With r2SCAN+rVV10, we obtain for Fe$_{5}$Mn [F$\bar{4}$3m, no. 216] (at 5 GPa) a total magnetic moment per atom of 2.55 μB/atom.
With PET-OMat-S (machine-learned potential), we obtain for IrPSe [P213] a V/N of 16.7 Å³ per atom.
Calculations on Au$_{2}$Hf$_{6}$PdW$_{3}$ [Cmmm, no. 65] with PET-MAD-S 1.6 (machine-learned potential) yield a V/N of 18.5 Å³ per atom.
Calculations on La3FeBi [R3m] (-1% biaxial strain in the (0001) plane) with r²SCAN yield a cell parameter a of 7.353 Å, a length of lattice vector c of 9.268 Å, a density ρ of 7.823 g/cc, an average nearest-neighbor distance of 2.698 Å, a minimum first-shell distance around Bi of 3.677 Å and a longest Bi–X distance (X = first-shell neighbor) of 3.781 Å.
Calculations on CdS$_{4}$Zn$_{3}$ [R3m, no. 160] (at 3 GPa) with HSE yield a lowest Γ-point phonon frequency excluding acoustic modes (imaginary reported as negative) of 40.32 1/cm.
With r²SCAN, we obtain for BaLa$_{2}$O$_{4}$ [Fd$\bar{3}$m, no. 227] a low-frequency dielectric constant of 18.3.
Calculations on NaLi2As [R3m] with r²SCAN yield a formation energy per atom of -0.69 eV atom⁻¹.
Calculations on Hg$_{2}$MgSSe$_{2}$ [P3m1, no. 156] with DFT-LDA (remark: doubtful: it includes the strain energy of another functional's geometry) yield a formation energy per atom of -0.59 eV atom⁻¹.
With DFT-LDA, we obtain for Sc4Se3STe2 [C2] (remark: doubtful: the gap is so narrow that the bands may be inverted) an effective mass of electrons of 0.39 m_0.
Calculations on AlLa$_{3}$O [Pm$\bar{3}$m, no. 221] (+3.38% shear strain between [110] and [001]) with r2SCAN-L yield a DOS within ~0.2 eV of E$_{F}$ of 0.598 states/eV per atom, an E$_{strain}$ of 3.371 meV per atom and a shear stress τ of 1.259 GPa.
With r²SCAN, we obtain for ISbSr$_{2}$ [R$\bar{3}$m, no. 166] a compression modulus of 24 GPa.
Calculations on Al$_{2}$Se$_{4}$Zn [I$\bar{4}$2m, no. 121] with HISS yield a theoretical smallest direct gap of 3.616 eV. In experiments on Al2Se4Zn (I-4), the band gap is 3.5 eV (single crystal, 298 K).
Calculations on GaN$_{4}$ScY$_{2}$ [Cmmm, no. 65] with PET-OMAD-S (machine-learned potential) yield a G$_{VRH}$ of 106.8 GPa, a Young's modulus (Voigt–Reuss–Hill average) of 264.0 GPa, a Poisson's ratio (Hill) of 0.236, a polycrystalline P-wave velocity of 7.344 km s⁻¹, a transverse wave speed c$_{T}$ in a polycrystalline solid of 4.319 km s⁻¹ and a Debye temperature derived from elastic moduli of 611.9 K.
Calculations on HfLaOY$_{2}$ [P4/mmm, no. 123] with GGA-PBEsol yield an in-plane ρλ product of 15.40 10⁻¹⁶ Ω m², a c-axis resistivity–mean free path product of 10.84 10⁻¹⁶ Ω m², a Poisson's ratio (Hill) of 0.257, a polycrystalline P-wave velocity of 4.335 km s⁻¹, a transverse wave speed c$_{T}$ in a polycrystalline solid of 2.479 km s⁻¹ and a Debye temperature derived from elastic moduli of 290.2 K.
Calculations on Br$_{3}$La [Cmcm, no. 63] with rev-vdW-DF2 yield a frequency of the highest optical mode at Γ in the computed cell of 164.2 1/cm.
With OFR2, we obtain for CaGaIr$_{2}$Y [Imm2, no. 44] (+4.5% shear strain between [001] and [100]) a DOS within ~0.2 eV of E$_{F}$ of 0.538 states/eV per atom, an E$_{strain}$ of 5.067 meV per atom and a shear stress τ of 2.146 GPa.
Calculations on GeSiO4 [I41md] (+1% uniaxial strain along [110]) with GGA-PBEsol yield an E$_{strain}$ of 0.598 meV per atom and a σ (uniaxial, tension positive) of 2.237 GPa.
Calculations on Mg2GeO4 [Imma] (-1% uniaxial strain along [001]) with r2SCAN+D3(BJ) yield a V/N of 10.1 Å³ per atom. In the lab, unstrained Mg2GeO4 (Fd-3m) shows a volume of 10.01 Å³/atom (diffraction).
Calculations on Al$_{3}$InSe$_{4}$ [Pm$\bar{3}$m, no. 221] (+0.8% uniaxial strain along [110]) with r²SCAN (remark: without LO-TO splitting) yield a maximum zone-center phonon frequency (no LO-TO splitting) of 182 1/cm.
Calculations on Cd$_{4}$Hg$_{2}$S$_{4}$SeTe [P1, no. 1] (+3% biaxial strain in the (001) plane) with r²SCAN yield a cell parameter a of 7.614 Å, a lattice parameter b of 7.616 Å, a length of lattice vector c of 7.309 Å, a density ρ of 5.761 g/cc, an average nearest-neighbor distance of 2.601 Å and a minimum first-shell distance around Cd of 2.554 Å.
Calculations on Ba$_{2}$O$_{4}$Sn [Fddd, no. 70] with GGA-PBEsol yield a G$_{VRH}$ of 20.53 GPa, a Young's modulus (Voigt–Reuss–Hill average) of 55.89 GPa, a Poisson's ratio (Hill) of 0.361, a polycrystalline P-wave velocity of 4.147 km s⁻¹ and a transverse wave speed c$_{T}$ in a polycrystalline solid of 1.933 km s⁻¹.
Calculations on GaN$_{3}$Sc$_{2}$ [I4/mmm, no. 139] with r²SCAN yield a V/N of 10.8 Å³ per atom.
With WC, we obtain for WC-type MoN a DOS within ~0.2 eV of E$_{F}$ of 0.545 states/eV per atom and an average v$_{F}$ of 6.253 10⁵ m/s.
Calculations on LiBaP [P63/mmc] with TPSS yield a formation energy per atom of -1.04 eV atom⁻¹.